First-principles data

* Al8 Fe2 Ta3 Zr7 (Cm, no. 8): the learned potential PET-OMATPES, at its own relaxed structure and not DFT's volume V after geometry optimisation with a machine-learned force field 17.73 Å³/atom, MLFF-predicted E_form after MLFF relaxation -0.380 eV atom⁻¹, energy relative to competing phases from a machine-learning potential at its own optimized geometries 60 meV atom⁻¹
* Lu2 Mg1 O6 Ti1 (P21/c, no. 14): DFT (r2SCAN) volume 10.7 Å³/atom
* Ag2 Ga1 Mn1 O4 (C2/m, no. 12): DFT (r2SCAN) formation enthalpy -1.41 eV atom⁻¹
* Ir1 O3 Sr1 (R-3c, no. 167): DFT (r2SCAN) density ρ 8.87 g/cm^3, cohesive energy (E_coh) 5.28 eV atom⁻¹, total DOS at the Fermi energy 0.369 per eV per atom
* B2 Ge1 Ir5 Sc2 (P4/mbm, no. 127): DFT (PBE) magnetization M 0.00 Bohr magnetons per atom
* Cs2As3 (Fmmm): diffusion Monte Carlo on cohesion (with LDA's fixed nodes) DMC cohesive energy 2.57 eV atom⁻¹
* ilmenite-type NaNbO3 (R-3): the Bethe-Salpeter equation (on r²SCAN's bands) BSE binding energy of the lowest singlet exciton 1.434 eV, E(first bright exciton) − E(S1) 137 meV, E(first non-dark singlet) − E(S1) 35 meV, total oscillator strength per unit volume of the lowest-energy bright exciton 0.28 per nm³, lowest bright exciton oscillator strength for optimally polarised light 0.4 per nm³, exciton singlet–triplet splitting 226.6 meV
* LiHCO3·H2O (Pc, no. 7): r²SCAN+rVV10 magnetization M 0.00 Bohr magnetons per atom
* C2 Cl2 F1 N1 S1 (P212121, no. 19): r²SCAN+D4 volume 19.8 Å³/atom; vs measured: volume = 20.56 Å³/atom (193 K, diffraction)
* Ca1 F8 Hf1 Li2 (I-4, no. 82): hybrid DFT (HSE06) formation enthalpy -3.73 eV atom⁻¹
* Al4 Mg2 S5 Te3 (P1, no. 1): DFT (r2SCAN) magnetization M 0.00 Bohr magnetons per atom
* RuVO5 (Cmcm): hybrid DFT (HSE06) Heyd–Scuseria–Ernzerhof (HSE06) energy gap Eg 1.79 eV
* Li1 Mn2 O6 P1 (P-1, no. 2), element: Li: r²SCAN+U E_hull after complete Li extraction 92 meV atom⁻¹
* Au1 Cl8 Fe1 Li4 (Cmmm, no. 65): r²SCAN+U volume 20.7 Å³/atom
* Cr2 Fe1 S4 (R-3m, no. 166): DFT (PBE) density ρ 3.81 g/cm^3, E_hull (compound itself excluded from the hull) 106 meV atom⁻¹, cohesive energy (E_coh) 4.19 eV atom⁻¹, total DOS at the Fermi energy 0.54 per eV per atom; vs measured: Cr2 Fe1 S4 (daubréelite, Fd-3m): density = 3.81 g/cm³ (measured density, natural mineral)
* EuNi2Sb2 (I4/mmm): DFT (PBE) maximum magnetic moment on an individual atom 6.79 μ_B, saturation magnetization 0.00 T, modulus of the electron spin polarization P(EF) 0.0 %, ferromagnetic stabilization energy relative to the lowest competing magnetic order -6 meV per magnetic atom